* TiNiGe (space group Pnma), at 9 GPa: DFT-LDA volume 12.7 Å³/atom
* TiTa5Ru6 (space group P2/m): r2SCAN meta-GGA volume 15.6 Å³/atom
* monoclinic CaCrCl₅ (space group #15), ferromagnetic order: GGA-PBEsol volume 23.9 Å³/atom
* monoclinic YNbO₄ (space group #4), ε_biax = -2.4% in the (100) plane: GGA-PBEsol volume 11.4 Å³/atom; vs experiment: unstrained YNbO4 (C2/c): volume 12.22 Å³/atom (diffraction)